First-principles data

We ran LAK on tetragonal Mg-Hf-Bi compound MgHfBi (P4/nmm, no. 129) and found that its density of states within about 0.2 eV of the Fermi level is 0.342 states/eV per atom. We ran r2SCAN on triclinic Pd10SeS7 (P1, no. 1) (under uniaxial strain of +1% in the [010] direction) and found that its longest distance from Pd to its first shell of neighbours is 2.717 Å and its mean transverse strain is -0.416 %. We ran DD-r2SCANH on GeF4 (I-43m) and found that its onset of strong absorption (10 per μm) is 13.13 eV, its reflectance at 589 nm is 1.601 %, its refractive index at 589 nm is 1.290, its extinction coefficient at 589 nm is 0.000, its refractive index at 193 nm is 1.315 and its extinction coefficient at 193 nm is 0.000. When monoclinic PbMg2SeTe2 (Cm, no. 8) is calculated with PBEsol, the electron effective mass is 0.56 electron masses. Measurements on Ni3B (Pnma) find a band gap of 0 eV (a metal, no gap). When Ni3B (I-42m) is calculated with HSE06, the calculated band gap is 0.0 eV. When trigonal Eu2O2Se (P-3m1, no. 164) (under uniaxial strain of +4.5% in the [11-20] direction) is calculated with PBEsol+SOC, the calculated band gap is 0.0 eV. As measured, unstrained Ag2O3 (Fdd2) has a volume of 12.36 Å³/atom (diffraction). When orthorhombic silver oxide (Ag2O3) (Fdd2, no. 43) ((100) biaxial strain, ε = -1%) is calculated with MACE-MPA-0 (machine-learned potential), the volume is 13 Å³ per atom. When tetragonal rubidium strontium cadmium antimonide (Rb2SrCdSb2) (P-4m2, no. 115) is calculated with vdW-DF3-opt2, the calculated smallest direct gap is 0.559 eV. When tetragonal Mg-Ir-Cu compound Mg4IrCu3 (P4/mmm, no. 123) is calculated with LAK, the density of states within about 0.2 eV of the Fermi level is 0.380 states/eV per atom. As measured, ZnSe (F-43m) has a volume of 22.55 Å³/atom (diffraction). We ran PET-MAD-S 1.6 (machine-learned potential) on ZnSe (Fm-3m) and found that its volume is 19 Å³ per atom. When CsSrBi (P4/nmm) (at 3 GPa) is calculated with PBEsol+D3(BJ), the hole mass (harmonic mean over directions) is 0.565 m_e. We ran PBEsol on cubic Cr-Au compound CrAu3 (Pm-3m, no. 221) (biaxially strained by +2% in the (001) plane, cell otherwise fixed) and found that its density of states within about 0.2 eV of the Fermi level is 0.471 states/eV per atom, its mean Fermi velocity is 5.082 10⁵ m/s, its spin polarisation near the Fermi level is 3.82 %, its largest spin moment on one atom is 3.713 μB, its magnetocrystalline anisotropy (positive for an easy axis) is -0.031 meV/atom and its magnetocrystalline anisotropy per volume (positive for an easy axis) is -0.287 MJ/m³. When Ta2WFe (P4/mmm) (no spin) is calculated with r2SCAN-L, the density of states within about 0.4 eV of the Fermi level is 0.769 states/eV per atom. We ran r2SCAN on monoclinic BaMg2Si2O7 (C2/c, no. 15) ((001) biaxial strain, ε = +4.5%) and found that its longest distance from Mg to its first shell of neighbours is 2.667 Å and its strain normal to the (001) plane is -2.888 %. When tetragonal ScSiGeTaO8 (I-4m2, no. 119) is calculated with r2SCAN, the calculated smallest direct gap is 4.584 eV. We ran HSE06 on orthorhombic K3Na6SbAs2O12 (I222, no. 23) and found that its volume is 16 Å³ per atom. When tetragonal Ta-Co compound Ta2Co (I4/mcm, no. 140) is calculated with PBEsol (remark: doubtful: the average over energy may be far from the value at the Fermi level itself, and can even change the other way), the density of states within about 0.2 eV of the Fermi level is 0.821 states/eV per atom. When TiIrGe (P-6m2) is calculated with LDA, the formation energy is -0.7 eV per atom. We ran BEEF-vdW on trigonal TiW3Si2C6 (P3m1, no. 156) and found that its formation energy is 0.2 eV per atom. When cubic calcium zirconium lead oxide (CaZrPb2O6) (F-43m, no. 216) is calculated with WC (remark: doubtful: it includes the strain energy of another functional's geometry), the formation energy is -2.1 eV per atom. We ran PBEsol+DMFT on cubic Mn-Zn compound MnZn12 (Im-3, no. 204) (lattice parameters set to MnAl12 values) and found that its largest lasting moment of a d shell in the paramagnet is 2.796 μB and its largest instantaneous moment of a d shell is 3.086 μB. Measurements on CeNi (Cmcm) find a formation enthalpy of -60.6 kJ/mol, or -0.314 eV/atom (powder, high-temperature direct synthesis calorimetry). When CeNi (Pm-3m) is calculated with RPA@r2SCAN (remark: doubtful: it includes the strain energy of another functional's geometry), the formation energy is -0.2 eV per atom. In the lab, ZnS (16-layer polytype, P63mc) at ambient pressure shows a volume of 19.78 Å³/atom (diffraction). When hexagonal zinc sulfide (ZnS) (P63mc, no. 186) (under 2.5 GPa pressure) is calculated with r2SCAN, the volume is 19 Å³ per atom. When trigonal Hf3B2N (P-3m1, no. 164) (under uniaxial strain of -1.2% in the [0001] direction) is calculated with rev-vdW-DF2, the density of states within about 0.2 eV of the Fermi level is 0.260 states/eV per atom. When 1T-VSeS is calculated with rev-vdW-DF2, the elastic constant C13 is 17.47 GPa, the elastic constant C33 is 46.50 GPa, the elastic constant C44 is 17.85 GPa and the Poisson's ratio (Hill average) is 0.212. When cubic strontium hafnium platinum oxide (Sr2HfPtO6) (Fm-3m, no. 225) is calculated with mTASK, the onset of strong absorption (10 per μm) is 4.603 eV, the reflectance at 589 nm is 13.33 %, the refractive index at 589 nm is 2.150, the extinction coefficient at 589 nm is 0.000, the refractive index at 193 nm is 2.196 and the extinction coefficient at 193 nm is 0.680. We ran PBEsol on triclinic Cu4ZnCdSi2S4Se4 (P1, no. 1) (under uniaxial strain of +1% in the [010] direction) and found that its electron effective mass is 0.13 electron masses. When orthorhombic Hf2SnGeO8 (Cmmm, no. 65) is calculated with vdW-DF, the electron effective mass is 0.30 electron masses. We ran GFN1-xTB (tight binding) on trigonal W3ZrS7Te (P3m1, no. 156) (remark: doubtful: it relaxed to a cell whose proportions differ from the given one's by over 8%) and found that its calculated smallest direct gap is 0.581 eV. We ran r2SCAN+D3(BJ) on trigonal TaWS2Te2 (P3m1, no. 156) ((0001) biaxial strain, ε = -3.6%) and found that its lattice constant a is 3.260 Å, its lattice constant c is 27.15 Å, its density is 9.092 g/cm³, its mean distance to the nearest neighbour is 2.572 Å, its shortest distance from S to its first shell of neighbours is 2.405 Å and its longest distance from S to its first shell of neighbours is 2.426 Å. When monoclinic zirconium vanadium oxide (ZrV2O6) (Cm, no. 8) (↑↑↓) is calculated with r2SCAN-L, the density of states within about 0.4 eV of the Fermi level is 0.431 states/eV per atom, the spin polarisation near the Fermi level is 35.08 %, the largest spin moment on one atom is 1.098 μB and the energy relative to the parallel start is 60.40 meV per V atom. When PtNb2Se6 (C2/m) (+1.6% biaxial strain in the (010) plane, other dimensions held) is calculated with GFN1-xTB (tight binding), the calculated band gap is 0.0 eV.